{"formula": "Li5Cu10Al2Si3", "sg": "C2/m", "xc": "r2SCAN meta-GGA", "volume [Å³ per atom]": 11.9}
{"formula": "CrRe2O6", "sg": "P4_2/mnm", "xc": "r2SCAN meta-GGA", "volume [Å³ per atom]": 10.4}
{"formula": "Cd2Cr4SeS7", "sg": "R3m", "xc": "r2SCAN meta-GGA", "volume [Å³ per atom]": 19.8}
{"formula": "Cs2PtCl6", "sg": "Fm-3m", "measured": "volume = 29.35 Å³/atom (diffraction)", "xc": "DFT (PBE)", "volume [Å³ per atom]": 33.0}
{"formula": "GdCrO3", "sg": "Cmcm", "measured": "GdCrO3 (Pnma): volume = 11.13 Å³/atom (diffraction)", "xc": "r²SCAN+U", "volume [Å³ per atom]": 11.1}
{"formula": "BaCdOSe", "sg": "P6_3mc", "xc": "r²SCAN+rVV10", "volume [Å³ per atom]": 25.0}
{"formula": "Cs3Mo2F9", "sg": "R3m", "xc": "r²SCAN+U", "volume [Å³ per atom]": 20.0}
{"formula": "AgPdF6", "sg": "P-1", "xc": "r2SCAN meta-GGA", "volume [Å³ per atom]": 13.3}
{"formula": "Cr3ZnSb3Te", "sg": "P3m1", "xc": "r2SCAN meta-GGA", "volume [Å³ per atom]": 23.1}
{"formula": "KTlCl4", "sg": "I-4", "measured": "KTlCl4 (I41/a): volume = 30.33 Å³/atom (diffraction)", "xc": "r²SCAN+rVV10", "volume [Å³ per atom]": 29.8}
{"formula": "NaAsSe2", "sg": "C2/c", "measured": "NaAsSe2 (Pc): volume = 25.47 Å³/atom (100 K, diffraction)", "xc": "r2SCAN meta-GGA", "volume [Å³ per atom]": 25.7}
{"formula": "LiMn2O4", "sg": "P2/m", "measured": "LiMn2O4 (Fd-3m): volume = 10.02 Å³/atom (diffraction)", "xc": "r²SCAN+U", "volume [Å³ per atom]": 10.8}
{"formula": "CsScSe2", "sg": "R-3m", "xc": "r2SCAN meta-GGA", "volume [Å³ per atom]": 29.3}
{"formula": "ZnFe(CO3)2", "sg": "R-3", "xc": "r²SCAN+U", "volume [Å³ per atom]": 9.6}
{"formula": "W9B4P4", "sg": "P-4m2", "xc": "r2SCAN meta-GGA", "volume [Å³ per atom]": 12.6}
{"formula": "TaCoGe", "sg": "P4/nmm", "xc": "r2SCAN meta-GGA", "volume [Å³ per atom]": 14.0}
{"formula": "KNbWO6", "sg": "Pmn2_1", "xc": "DFT (PBEsol)", "volume [Å³ per atom]": 13.4}
{"formula": "CdSiAs2", "sg": "P-4m2", "xc": "r²SCAN+rVV10", "volume [Å³ per atom]": 23.7}
{"formula": "LuSeF", "sg": "I4/mmm", "xc": "r2SCAN meta-GGA", "volume [Å³ per atom]": 23.7}
{"formula": "LaRh3B", "sg": "Pm-3m", "measured": "volume = 15.27 Å³/atom (diffraction)", "xc": "DFT (PBE)", "volume [Å³ per atom]": 15.7}
{"formula": "Be3H4Cl2", "sg": "C2", "xc": "HSE06 hybrid DFT", "volume [Å³ per atom]": 13.2}
{"formula": "NaB2F7", "sg": "P21", "case": "no spin", "xc": "DFT (PBE)", "volume [Å³ per atom]": 14.5}
{"formula": "MnCr2O6", "sg": "Pnnm", "xc": "r2SCAN meta-GGA", "volume [Å³ per atom]": 9.3}
{"formula": "Ca3CdS4", "sg": "Pmmm", "xc": "r²SCAN+rVV10", "volume [Å³ per atom]": 22.1}